Simulation summary

Calculations on HfIrAg2 [P4/mmm] with r2SCAN meta-GGA yield a DOS within ~0.2 eV of EF of 0.726 states/eV per atom, a mean Fermi velocity ⟨vF⟩ of 3.765 10⁵ m/s, a direction-averaged Drude plasma frequency of 4.798 eV, a Drude ħω_p (ab-plane component) of 5.014 eV, a ħω_p,c of 4.333 eV and a direction-averaged ρλ of 10.90 10⁻¹⁶ Ω m².

With HSE06 hybrid DFT, we obtain for Al2IrCu3Ta2 [P4mm] (lattice fixed to that of Ta2Ru3IrAl2) a DOS within ~0.2 eV of EF of 0.475 states/eV per atom.

With rSCAN, we obtain for WTi [P4/nmm] a DOS within ~0.2 eV of EF of 1.348 states/eV per atom and a mean Fermi velocity ⟨vF⟩ of 3.307 10⁵ m/s.

With r2SCAN+SOC, we obtain for Mn2CaSi2N [I4/mmm] (remark: not the ground state) a DOS within ~0.2 eV of EF of 0.526 states/eV per atom, a maximum local spin moment of 2.607 μB and a largest orbital moment magnitude on any atom of 0.010 μB.

Calculations on MgZr2Au [P4mm] with r2SCAN meta-GGA yield a DOS within ~0.2 eV of EF of 0.455 states/eV per atom, a mean Fermi velocity ⟨vF⟩ of 4.630 10⁵ m/s, a direction-averaged Drude plasma frequency of 3.978 eV, a Drude ħω_p (ab-plane component) of 4.022 eV, a ħω_p,c of 3.887 eV and a direction-averaged ρλ of 19.16 10⁻¹⁶ Ω m².

With r2SCAN+SOC, we obtain for Au3Pt [I4/mmm] a DOS within ~0.2 eV of EF of 0.338 states/eV per atom and a mean Fermi velocity ⟨vF⟩ of 8.356 10⁵ m/s.

With HSE06 hybrid DFT, we obtain for Ga2Pt2CaSr [P-3m1] a DOS within ~0.2 eV of EF of 0.520 states/eV per atom, a c11 of 106.7 GPa, a c12 of 115.2 GPa, a c13 of 45.47 GPa, a c33 of 60.63 GPa and a c44 of 24.12 GPa.

Calculations on Pt2TaSSe5 [P3m1] (+1.6% biaxial strain parallel to (0001), zero out-of-plane strain) with r2SCAN+D3(BJ) yield a DOS within ~0.2 eV of EF of 0.252 states/eV per atom, a strain energy of 6.869 meV per atom and a mean in-plane normal stress in the tension-positive convention of 3.072 GPa.

Calculations on Pd2In3 [P-3m1] (+2.4% uniaxial strain along [0001]) with GGA-PBEsol yield a DOS within ~0.2 eV of EF of 0.289 states/eV per atom and a uniaxial tensile stress (negative in compression) of 3.144 GPa.

Calculations on Au3AsSe4 [P-43m] with r2SCAN meta-GGA yield a DOS within ~0.2 eV of EF of 0.514 states/eV per atom.

With GGA-PBEsol, we obtain for ErSF [P4/nmm] (remark: not the ground state) a DOS within ~0.2 eV of EF of 2.082 states/eV per atom, a spin polarization ratio near the Fermi energy of -93.22 % and a maximum local spin moment of 2.722 μB.

With OFR2, we obtain for Zn2SbTe [Amm2] a DOS within ~0.2 eV of EF of 0.312 states/eV per atom and a mean Fermi velocity ⟨vF⟩ of 8.449 10⁵ m/s.

Calculations on GaSb3Se4Te2 [R3m] with r2SCAN+rVV10 yield a DOS within ~0.2 eV of EF of 0.056 states/eV per atom.

With HSE06 hybrid DFT, we obtain for Pt2Ag3 [R-3m] a DOS within ~0.2 eV of EF of 0.312 states/eV per atom.

With DFT-LDA, we obtain for AuCd-type PtMo a DOS within ~0.2 eV of EF of 0.714 states/eV per atom and a mean Fermi velocity ⟨vF⟩ of 3.829 10⁵ m/s.

Calculations on CuV7 [Im-3m] with GGA-PBEsol yield a DOS within ~0.2 eV of EF of 1.256 states/eV per atom, a Voigt–Reuss–Hill shear modulus of 55.74 GPa, a Hill Young's modulus EH of 152.8 GPa, a c11 of 288.2 GPa, a c12 of 150.1 GPa and a c44 of 48.27 GPa.

With OFR2, we obtain for Ti6BSi2 [P-62m] a DOS within ~0.2 eV of EF of 0.670 states/eV per atom.

With HISS, we obtain for Sn2PtBaSi [I4mm] a DOS within ~0.2 eV of EF of 0.241 states/eV per atom.

With r2SCAN meta-GGA, we obtain for Nb2Ti2CN3 [Amm2] a DOS within ~0.2 eV of EF of 0.658 states/eV per atom.

Calculations on ordered SrSi1.5Ge0.5 [Pmm2] with r2SCAN meta-GGA yield a DOS within ~0.2 eV of EF of 0.335 states/eV per atom, a direction-averaged Drude plasma frequency of 4.727 eV and a direction-averaged ρλ of 17.91 10⁻¹⁶ Ω m².

Calculations on Ru2SrS4O2 [C2] ((001)-plane biaxial strain: -2%) with r2SCAN+SOC yield a DOS within ~0.2 eV of EF of 0.535 states/eV per atom, a strain energy of 7.966 meV per atom and a mean in-plane normal stress in the tension-positive convention of -3.330 GPa.

Calculations on GaGeBi [R-3m] with DFT-LDA yield a DOS within ~0.2 eV of EF of 0.166 states/eV per atom, a Voigt–Reuss–Hill shear modulus of 25.33 GPa, a Hill Young's modulus EH of 65.23 GPa, a c11 of 84.08 GPa, a c12 of 37.65 GPa and a c13 of 27.79 GPa.

Calculations on InPdY [P-62m] with OFR2 yield a DOS within ~0.2 eV of EF of 0.672 states/eV per atom.

With SCAN+rVV10, we obtain for Ir2LaB2N [I4/mmm] (+0.8% uniaxial deformation along [001]) a DOS within ~0.2 eV of EF of 0.185 states/eV per atom, a strain energy of 0.764 meV per atom and a uniaxial tensile stress (negative in compression) of 2.150 GPa.

Calculations on YV2Sn2 [I4/mmm] with AM05 yield a DOS within ~0.2 eV of EF of 0.516 states/eV per atom.

Calculations on CoCu2Sr2O2S2 [I4/mmm] with GGA-PBEsol yield a DOS within ~0.2 eV of EF of 0.378 states/eV per atom, a spin polarization ratio near the Fermi energy of -68.17 % and a maximum local spin moment of 1.588 μB. When CoCu2Sr2O2S2 (I4/mmm) is measured, the ordered moment is 3.81 μB (for Co, powder neutron diffraction).

With rVV10, we obtain for Hf2SiPTe2 [P-4m2] a DOS within ~0.2 eV of EF of 0.233 states/eV per atom, a Voigt–Reuss–Hill shear modulus of 31.89 GPa, a Hill Young's modulus EH of 78.83 GPa, a c11 of 154.2 GPa, a c12 of 27.55 GPa and a c13 of 22.36 GPa.

Calculations on Zr2Ta2GeSi [P4mm] with r2SCAN meta-GGA yield a DOS within ~0.2 eV of EF of 0.617 states/eV per atom.

With optB88-vdW, we obtain for SnZrHf [I4mm] a DOS within ~0.2 eV of EF of 0.609 states/eV per atom and a mean Fermi velocity ⟨vF⟩ of 2.925 10⁵ m/s.

With DFT-LDA, we obtain for L12 Ni3Ge ((111)-plane biaxial strain: -3%) (remark: doubtful: the average over energy may be far from the value at the Fermi level itself, and can even change the other way) a DOS within ~0.2 eV of EF of 0.524 states/eV per atom.

Calculations on VGeAs [I4mm] with r2SCAN+SOC yield a DOS within ~0.2 eV of EF of 0.503 states/eV per atom and a mean Fermi velocity ⟨vF⟩ of 3.274 10⁵ m/s.

With r2SCAN meta-GGA, we obtain for Zr4GeC2P [P-6m2] a DOS within ~0.2 eV of EF of 0.308 states/eV per atom.